First-principles data

DFT-HSE06 predicts that LN [C2/m, monoclinic] has a calculated minimum direct band gap of 4.561 eV. Measurements on LiNbO3 (R3c) find a smallest direct gap of 4.12 eV (optical absorption).
r²SCAN0 predicts that ZrTi3Pt4In2Sb2 [C2, monoclinic] has a calculated minimum direct band gap of 2.059 eV.
DFT-PBEsol gives Cu2HgZrS2Te2 [C2, monoclinic] a calculated minimum direct band gap of 0.365 eV.
TASK gives Mg2Ga2O5 [P6_3/mmc, hexagonal] (cell parameters taken from Mg2In2O5) a calculated minimum direct band gap of 2.971 eV.
HSEsol predicts that tetradymite-type Sb2SeTe2 (biaxially strained by -1% in the (11-20) plane) has a calculated minimum direct band gap of 0.161 eV. Measurements on unstrained Sb2SeTe2 (R-3m) find a band gap of 0.34 eV (296 K, optical transmission).
HSE06+D3 gives In7GaSe5S3 [P3m1] a calculated minimum direct band gap of 1.212 eV.
DFT (LDA) predicts that Li3AgH4Se4 [P2, monoclinic] has a calculated minimum direct band gap of 1.932 eV.
DFT-PBEsol gives MgCd4S3Te2 [R3m, rhombohedral] (remark: doubtful: the gap is so narrow that the bands may be crossed or inverted) a calculated minimum direct band gap of 0.112 eV.
optB86b-vdW predicts that hexagonal lanthanum oxysulfide has a calculated minimum direct band gap of 3.165 eV.
B3LYP gives Mg2SnCdSe4 [C2/m] (-1.5% biaxial strain in the (010) plane) a calculated minimum direct band gap of 2.539 eV.
DFT-HSE06 predicts that MgPtF6 [P-31c, trigonal] has a calculated minimum direct band gap of 4.618 eV.
DFT-r2SCAN gives SrB2PbO6 [R-3] (+3% biaxial strain in the (0001) plane, other dimensions held) a calculated minimum direct band gap of 2.683 eV.
evGW0@r²SCAN predicts that MoH3F3 [R3m, rhombohedral] (at 12 GPa) has a calculated minimum direct band gap of 5.884 eV.
HSE06+D3 gives SiF4 [C2/c] (on the lattice of GeF4) a calculated minimum direct band gap of 10.28 eV.
DFT-HSE06 predicts that Cs2Mg2Zn6As3P3 [C2, monoclinic] (ordered, space group C2, 67% unlike pairs) has a calculated minimum direct band gap of 1.171 eV and an energy relative to the C2 ordering with 73% unlike pairs of -0.020 meV/atom.
DFT (LDA) predicts that Cu2In2S3Te [C2] (at 2 GPa) has a calculated minimum direct band gap of 0.217 eV.
HSE06+D3(BJ) predicts that C7H10O5 [P1] (at 3 GPa) has a calculated minimum direct band gap of 6.608 eV.
DD-r²SCANH gives Sn2BO3Br [P321] a calculated minimum direct band gap of 4.101 eV.
evGW0@PBEsol predicts that KFeAlH6 [P312, trigonal] has a calculated minimum direct band gap of 2.397 eV.
DFT-HSE06 predicts that Si2GeC3 [Cm, monoclinic] has a calculated minimum direct band gap of 2.568 eV.
SCAN0 predicts that 2H β-gallium(II) selenide (under uniaxial strain of -1% in the [11-20] direction) has a calculated minimum direct band gap of 2.897 eV. When unstrained GaSe (P63/mmc) is measured, the smallest direct gap is 1.97 eV (powder, diffuse reflectance).
evGW0@r²SCAN predicts that Ge2PN3 [P21] has a calculated minimum direct band gap of 2.444 eV and a median energy of optical excitations of 5.811 eV.
DFT (LDA) predicts that Au4CdHgBr8 [Amm2, orthorhombic] (cell parameters taken from Ag4CdHgBr8) has a calculated minimum direct band gap of 0.370 eV.
DFT-HSE06 gives WMo2Se2Te4 [P3m1] a calculated minimum direct band gap of 0.917 eV.